- chromium tin oxide CrSn<sub>2</sub>O<sub>6</sub> (P2<sub>1</sub>2<sub>1</sub>2): r2SCAN+U+rVV10 density ρ 6.43 g cm⁻³, energy above the convex hull of competing phases 33 meV/atom, electronic DOS g(E<sub>F</sub>) 0.06 per eV per atom
- potassium tungsten oxide KW<sub>4</sub>O<sub>12</sub> (Im-3m): r2SCAN shear modulus 143.1 GPa, Young's modulus of elasticity 360 GPa
- nickel osmium tantalum telluride Ni<sub>12</sub>OsTa<sub>7</sub>Te<sub>12</sub> (P2/m): r2SCAN+rVV10 V/N 19.6 A^3/atom
- magnesium zirconium oxide Mg<sub>2</sub>ZrO<sub>3</sub> (P2<sub>1</sub>/m): r2SCAN ΔE<sub>f</sub> -2.90 eV atom⁻¹
- Mo2O2BrCl5 (P21): r2SCAN+U+rVV10 shear modulus 12 GPa, Young's modulus of elasticity 29 GPa
- hexagonal MnNiGa: r2SCAN density ρ 7.83 g cm⁻³, energy above the convex hull of competing phases -29 meV/atom, cohesive energy 3.94 eV atom⁻¹, electronic DOS g(E<sub>F</sub>) 0.39 per eV per atom
- zirconium carbide Zr<sub>7</sub>C<sub>2</sub> (P6<sub>3</sub>/mmc): r2SCAN ΔE<sub>f</sub> -0.38 eV atom⁻¹
- Ca1 O6 Ru1 Sc1 Sr1 (P2<sub>1</sub>), (100)-oriented surface: r2SCAN surface formation energy 1.39 J m⁻²
- copper iron oxide CuFeO<sub>2</sub> (I2<sub>1</sub>3): HSE06 V/N 16.8 A^3/atom [experiment: CuFeO2 (R-3m): volume = 11.41 Å³/atom (diffraction)]
- Na4(OCN)I3 (Pnma): r2SCAN magnetization M 0.00 Bohr magnetons per atom
- Cu3AgPO2 (P1): r2SCAN+rVV10 V/N 12.9 A^3/atom
- iron fluoride FeF<sub>4</sub> (P2<sub>1</sub>2<sub>1</sub>2): r2SCAN compression modulus 23 GPa
- tantalum phosphide Ta<sub>6</sub>P (Cmcm), nonmagnetic calculation: r2SCAN+rVV10 ΔE<sub>f</sub> -0.40 eV atom⁻¹
- Ir1 Ni1 Pd1 Ru1 Y1 Zn1 (Cm): r2SCAN ΔE<sub>f</sub> -0.47 eV atom⁻¹
- magnesium niobium nitride Mg<sub>2</sub>NbN<sub>3</sub> (C2/c): HSE06 computed smallest direct band-gap energy E<sub>g</sub>,dir 3.02 eV
- S (P3<sub>1</sub>21): r2SCAN+rVV10 magnetization M 0.00 Bohr magnetons per atom
- cadmium iron tin oxide CdFe<sub>2</sub>SnO<sub>6</sub> (Pbcm): r2SCAN+U shear modulus 71 GPa, Young's modulus of elasticity 189 GPa
- Mg3Be7H20 (Pc): r2SCANh ΔE<sub>f</sub> -0.14 eV atom⁻¹
- Ag1 Cd1 I1 Te1 (P3m1), (11-20)-oriented surface: r2SCAN+rVV10 valence band maximum below the vacuum level 5.71 eV
- Zn2ZrTiTe6 (Pm): r2SCAN+rVV10 energy above the convex hull of competing phases 31 meV/atom, cohesive energy 3.68 eV atom⁻¹, electronic DOS g(E<sub>F</sub>) 0.17 per eV per atom
- lanthanum manganese hafnium oxide LaMnHfO<sub>5</sub> (P31m): r2SCAN+U density ρ 7.21 g cm⁻³, energy above the convex hull of competing phases 33 meV/atom
- copper zirconium oxide Cu<sub>3</sub>ZrO<sub>5</sub> (P-1): r2SCAN+U V/N 10.9 A^3/atom
- barium yttrium magnesium carbide BaY<sub>2</sub>Mg<sub>2</sub>C<sub>3</sub> (Pm): r2SCAN density ρ 3.61 g cm⁻³, energy above the convex hull of competing phases 137 meV/atom, cohesive energy 4.76 eV atom⁻¹, electronic DOS g(E<sub>F</sub>) 0.57 per eV per atom
- bismuth tungsten oxide BiWO<sub>4</sub> (P2<sub>1</sub>): r2SCAN+U density ρ 9.16 g cm⁻³, energy above the convex hull of competing phases 32 meV/atom
- copper tantalum oxide Cu<sub>2</sub>TaO<sub>4</sub> (P4<sub>1</sub>22): r2SCAN ΔE<sub>f</sub> -1.74 eV atom⁻¹
- cadmium zinc bismuth antimonide Cd<sub>2</sub>ZnBiSb (R3m): r2SCAN+D4 magnetization M 0.00 Bohr magnetons per atom
- Cr1 O5 S1 (P2<sub>1</sub>2<sub>1</sub>2<sub>1</sub>): r2SCAN+U density ρ 3.31 g cm⁻³, energy above the convex hull of competing phases 78 meV/atom
- Bi2IrTe5 (I4/mmm): r2SCAN+rVV10 magnetization M 0.00 Bohr magnetons per atom
- aluminum titanium oxide Al<sub>2</sub>Ti<sub>3</sub>O<sub>5</sub> (P-1): r2SCAN+U (remark: the magnetic order is undecided) magnetization M 0.12 Bohr magnetons per atom
- cobalt palladium silicide CoPd<sub>5</sub>Si<sub>3</sub> (Amm2), (010)-oriented surface: r2SCAN surface formation energy 1.47 J m⁻²
- Ir2Sb3O4 (P21/c), no spin: r2SCAN+rVV10 V/N 14.8 A^3/atom
- bismuth copper indium oxide Bi<sub>2</sub>CuInO<sub>6</sub> (P-1): r2SCAN+rVV10 energy above the convex hull of competing phases 63 meV/atom